First-principles data

NiCuAl2 [I-4m2, tetragonal] by DFT-HSE06 → V/N 12.6 A^3/atom
ordered GeS0.5Se0.5 [I41/amd, tetragonal], under 2 GPa pressure by HSE03 → V/N 20.4 A^3/atom
Zr2CoNi [P21/m, monoclinic], +1% equibiaxial strain in (001) by MACE-MPA-0 (machine-learned potential) → V/N 16.7 A^3/atom
GaAl2N3 [P-3m1, trigonal], under 2 GPa pressure by DFT-r2SCAN → V/N 8.6 A^3/atom
MgCdSi2Sb3As [P1] by DFT-PBEsol → V/N 28.1 A^3/atom
EuMg2Au [Cmcm, orthorhombic] by DFT-r2SCAN → V/N 24.7 A^3/atom
Cu4Zn3Al [I4/mmm, tetragonal] by DFT-r2SCAN → V/N 12.5 A^3/atom
A15 Nb3Ge, [110] axis strained uniaxially by +1.5% by TM → V/N 16.9 A^3/atom [experiment: unstrained Nb3Ge (Pm-3n): volume = 17.25 Å³/atom (diffraction)]
BaNi2Si2N [I4/mmm, tetragonal] by DFT-r2SCAN → V/N 15.5 A^3/atom
CdGe2ZnO4 [Pm, monoclinic] by DFT (LDA) (remark: doubtful: it relaxed to a cell whose proportions differ from the given one's by over 8%) → V/N 13.4 A^3/atom
rock-salt BaSe by DFT-PBEsol → V/N 35.4 A^3/atom [experiment: volume = 35.94 Å³/atom (diffraction)]
LuAuOS [Cmme, orthorhombic] by MACE-MPA-0+D3(BJ) (machine-learned potential) → V/N 15.9 A^3/atom
HfNbMo2 [P4/mmm, tetragonal] by OFR2 → V/N 17.1 A^3/atom
BeZn2HgTe4 [P-42m, tetragonal] by DFT (LDA) → V/N 27.1 A^3/atom
TiSi5C6 [P3m1] by MS-B86bl → V/N 10.9 A^3/atom
TiNbMoZn [P4mm, tetragonal], [001] axis strained uniaxially by -3% by N12 → V/N 15.6 A^3/atom
W2CSi [Imm2, orthorhombic] by HSE03 → V/N 12.6 A^3/atom
CaAu2Si2 [I4/mmm, tetragonal] by DFT-r2SCAN → V/N 18.8 A^3/atom [experiment: volume = 18.70 Å³/atom (diffraction)]
CaZnLaAg [P4mm, tetragonal] by r2SCAN+SOC → V/N 26.0 A^3/atom
Rb2InBr5 [P4/mmm, tetragonal] by DFT-HSE06 → V/N 40.4 A^3/atom
Mg3MoP4 [Pmn21, orthorhombic], [100] axis strained uniaxially by -1% by DFT-PBEsol → V/N 23.4 A^3/atom
NaLiBe2Sb2 [P-3m1, trigonal], [11-20] axis strained uniaxially by +1.2% by DFT-PBEsol → V/N 19.5 A^3/atom
ScTlSe2 [P63/mmc, hexagonal] by DFT-PBEsol → V/N 24.9 A^3/atom
WTa2 [P-1, triclinic] by DFT-r2SCAN → V/N 17.2 A^3/atom
TiAuAl2 [P4/mmm, tetragonal] by SevenNet-0 (machine-learned potential) → V/N 16.2 A^3/atom
In2GaAs3 [Cmc21, orthorhombic] by DFT-r2SCAN → V/N 26.5 A^3/atom
KAgSe [P63/mmc] by DFT-HSE06 → V/N 28.0 A^3/atom [experiment: KAgSe (P4/nmm): volume = 25.84 Å³/atom (diffraction)]
GaCl2I [C2/m, monoclinic], under 1.5 GPa pressure by r2SCAN+rVV10 → V/N 29.8 A^3/atom
ZnAl2TiO6 [R3, rhombohedral] by MACE-MPA-0 (machine-learned potential) → V/N 9.6 A^3/atom
Cs2SiF6 [Fm-3m, cubic] by DFT (LDA) → V/N 17.5 A^3/atom [experiment: volume = 19.52 Å³/atom (diffraction)]
Li3InAl2Se6 [I-4, tetragonal] by r2SCAN+D3(BJ) → V/N 23.7 A^3/atom
CaNiSi2 [R-3m, rhombohedral] by HISS → V/N 17.4 A^3/atom